Computed values

MACE-MPA-0 (machine-learned potential) predicts that YScSe [P4/nmm] (+1.6% biaxial strain in the (001) plane) has a volume of 22.5 Å3/atom.

GGA-PBEsol predicts that orthorhombic TiBaO₃ (applied [001]–[010] shear of +1.8%) has an E(ε) − E(0) of 0.321 meV/atom and a shear stress of 0.462 GPa.

GGA-PBEsol gives Zn₂Hg₂CdS₅ [C222₁, orthorhombic] (same cell size and shape as MgHg₂Zn₂S₅) a calculated VBM–CBM gap of 0.51 eV.

r2SCAN+rVV10 predicts that Ga₂Bi₂Se₃Te₃ [R3m, rhombohedral] has a formation energy of -0.30 eV atom⁻¹.

HSE predicts that Sr2BiNbO6 [C2/m] has a calculated VBM–CBM gap of 2.97 eV.

HSEsol predicts that V₂Se [P4/nmm, tetragonal] has a calculated VBM–CBM gap of 0.00 eV.

r2SCAN+rVV10 gives rhombohedral CrCl₃ [R3̄, rhombohedral] a volume of 21.9 Å3/atom. Experimentally, CrCl3 (P3212) has a volume of 22.60 Å³/atom (diffraction).

WC gives a 2D slab of Ge₂S₃Te a N(E) within ~0.2 eV of E_F of 0.244 states/eV per atom.